DFT results

Formula; Space group; Case; experimental value; Method; Result
In2PSb; C2/m; -; -; BEEF-vdW; volume 25.7 Å³/atom
tetragonal InV2; I4/mmm; -; -; HSE; elastic Debye temperature 469.4 K
tetragonal Bi2ScO4Br; P4/mmm; -; -; PET-MAD-S 1.6 (machine-learned potential); lowest optical phonon at the zone centre (negative if imaginary) 47.92 cm⁻¹
zinc-blende gallium antimonide; F-43m; +2.4% equibiaxial strain in (111), other strain components zero; unstrained GaSb (zincblende, F-43m): band gap = 0.81 eV (4 K); HSE; computed smallest direct gap 0.311 eV
trigonal mercury(II) bromide; P3m1; cell parameters taken from CdBr2; unstrained HgBr2 (Cmc21): band gap = 3.6 eV; DD-RSH-CAM; computed smallest direct gap 3.550 eV
AuGa; P21/m; on the lattice of AuSn; -; r²SCAN; "density of states within about 0.2 eV of the Fermi level 0.331 states/eV per atom; mean Fermi velocity 9.360 10⁵ m/s"
Sc2GaAl2N5; R3m; -; -; GGA-PBEsol; "lowest optical phonon at the zone centre (negative if imaginary) 112.8 cm⁻¹; mean electronic relative permittivity 8.338; lattice thermal conductivity across the c axis at 300 K 11.74 W/(m K); long-wavelength refractive index (mean over directions) 2.888"
monoclinic Al2In3Sc3N8; P2/m; uniaxial strain ∥ [010]: -3%, transverse dimensions constant; -; GGA-PBEsol; static permittivity 44.2
monoclinic Nb2Mg2O7; C2/m; -; -; GGA-PBEsol; energy of formation -2.74 eV/atom
cubic Mg2GeS4; Fd-3m; -; -; PBEsol+D3(BJ); computed smallest direct gap 0.315 eV
cubic aluminium arsenate; F-43m; -; -; QSGW; computed smallest direct gap 9.561 eV
tetragonal CuLa2LiO2Se2; P-4m2; -; -; r²SCAN+D3(BJ)-ATM; "lowest optical phonon at the zone centre (negative if imaginary) 69.00 cm⁻¹; mean electronic relative permittivity 6.204; long-wavelength refractive index (mean over directions) 2.491; birefringence (extraordinary less ordinary index) -0.123"